Simulation summary

- hexagonal TiB2: DFT-LDA volume 8.2 Å³ per atom; vs experiment: volume 8.55 Å³/atom (diffraction)
- MoSSe (space group P-3m1): GFN1-xTB (tight binding) (remark: doubtful: it relaxed to a cell whose proportions differ from the given one's by over 8%) calculated smallest direct gap 1.258 eV
- ScH2Cl (space group P6/mmm, #191): DFT-LDA calculated band gap 0.00 eV
- ordered Mg0.5Zn0.5O (space group P-4m2, #115), under biaxial strain of -0.8% in the (110) plane: GGA-PBE volume 12.2 Å³ per atom
- Ti2WNbO8 (space group Immm, #71), uniaxially strained by +3% along [100]: GGA-PBEsol density of states within about 0.4 eV of the Fermi level 0.576 states/eV per atom, energy relative to the unstrained cell 7.869 meV/atom, uniaxial stress, positive in tension 7.878 GPa
- NaCl-type CsCl: PBE+SOC calculated band gap 4.85 eV; vs experiment: CsCl (Pm-3m): band gap 8.3 eV
- h-BN, uniaxially strained by -2% along [11-20]: GGA-PBE electron effective mass 0.53 electron masses
- NiPtCo (space group I4mm, #107): PET-OMat-S (machine-learned potential) bulk modulus 191 GPa
- AlIn3O6 (space group R3), -2.4% biaxial strain in the (11-20) plane: GGA-PBE lattice constant c 13.92 Å, density 6.676 g/cm³, mean distance to the nearest neighbour 1.993 Å, shortest distance from O to its first shell of neighbours 1.899 Å, longest distance from O to its first shell of neighbours 2.329 Å, strain normal to the (11-20) plane 1.970 %
- Co2Au3In3 (space group P3m1): rVV10 lattice constant a 3.926 Å, lattice constant c 12.94 Å, density 10.12 g/cm³, mean distance to the nearest neighbour 2.652 Å, shortest distance from Au to its first shell of neighbours 2.469 Å, longest distance from Au to its first shell of neighbours 2.996 Å
- perovskite AlTi3C: SevenNet-l3i5 (machine-learned potential) formation energy -0.67 eV per atom
- PbSiS4 (space group I-4, #82): PET-OMat-S (machine-learned potential) (remark: doubtful: it relaxed to a cell whose proportions differ from the given one's by over 8%) shear modulus (Hill average) 7.50 GPa, Young's modulus (Hill average) 18.64 GPa, elastic constant C11 23.52 GPa, elastic constant C12 -0.63 GPa, elastic constant C13 12.14 GPa, elastic constant C33 20.75 GPa
- Fe2SeTe (space group P-6m2): rSCAN magnetic moment 1.17 μB per atom
- ZrSi5C3Ge3 (space group P3m1): GGA-PBEsol formation energy 0.04 eV per atom
- CoBa2Se2O6Cl2 (space group Pnnm, #58), uniaxially strained by -0.5% along [010]: GGA-PBEsol (remark: doubtful) hole mass (harmonic mean over directions) 6.569 m_e
- Ni2NCl (space group P-4m2, #115): GGA-PBEsol density of states within about 0.2 eV of the Fermi level 0.548 states/eV per atom, mean Fermi velocity 1.452 10⁵ m/s
- ordered BaTi0.5Zr0.5O3 (space group P4/mmm, #123): r²SCAN density 6.130 g/cm³, mean distance to the nearest neighbour 2.187 Å, lattice constant a 5.785 Å, lattice constant c 4.127 Å, mean distance from the Zr site to its 6 nearest neighbours 2.095 Å
- GeS, sheet, +1.5% biaxial strain in its plane: GGA-PBE (remark: without LO-TO splitting) highest zone-center phonon 338 cm⁻¹
- Ru3LaSi2 (space group P6/mmm, #191): rVV10 (remark: doubtful: it includes the strain energy of another functional's geometry) formation energy -0.53 eV per atom
- rock-salt ZrN (space group Fm-3m, #225), under biaxial strain of -1.2% in the (001) plane: r²SCAN lowest optical phonon at the zone centre (negative if imaginary) 474.5 cm⁻¹
- β-brass (CuZn) (space group Pm-3m): GGA-PBE density of states within about 0.2 eV of the Fermi level 0.253 states/eV per atom, mean Fermi velocity 13.45 10⁵ m/s
- NbBiBa2O6 (space group Amm2, #38): GGA-PBEsol (remark: doubtful) electron effective mass 2.59 electron masses
- AlNb3N4 (space group P-6m2, #187): r²SCAN density of states within about 0.2 eV of the Fermi level 0.031 states/eV per atom
- Pb2FeNbO6 (space group Fm-3m), spins ferromagnetic: PBEsol+U largest spin moment on one atom 4.237 μB; vs experiment: PbFe0.5Nb0.5O3 (alloy, rhombohedral perovskite, R3): ordered moment 0.8 μB (polycrystal, for Fe, 77 K, neutron diffraction)
- NiMnNa2F7 (space group Imma, #74): PBE+U volume 13.1 Å³ per atom
- In2PAs (space group P-4m2): GW (G0W0@PBE) calculated band gap 0.63 eV
- W3NbS7Se (space group Pm, #6), under biaxial strain of -2% in the (001) plane: DFT-LDA energy relative to the unstrained cell 13.42 meV/atom, mean in-plane stress, positive in tension -6.438 GPa
- VCuCl2F (space group C2/m), at 6 GPa: r²SCAN magnetic moment 0.00 μB per atom
- hcp Ru (space group P63/mmc): WC density of states within about 0.2 eV of the Fermi level 0.806 states/eV per atom, mean Fermi velocity 6.715 10⁵ m/s
- AlBNAs (space group P3m1, #156): rVV10 lattice constant a 3.063 Å, lattice constant c 13.80 Å, density 3.753 g/cm³, mean distance to the nearest neighbour 1.957 Å
- Fe3Ru3ScP4 (space group P-6m2, #187): GGA-PBE magnetic moment 0.00 μB per atom
- VAsBr (space group Cmmm, #65), at a pressure of 3 GPa: GGA-PBEsol lattice constant a 8.503 Å, lattice constant b 8.801 Å, lattice constant c 3.189 Å, density 5.726 g/cm³, mean distance to the nearest neighbour 2.420 Å, shortest distance from Br to its first shell of neighbours 2.443 Å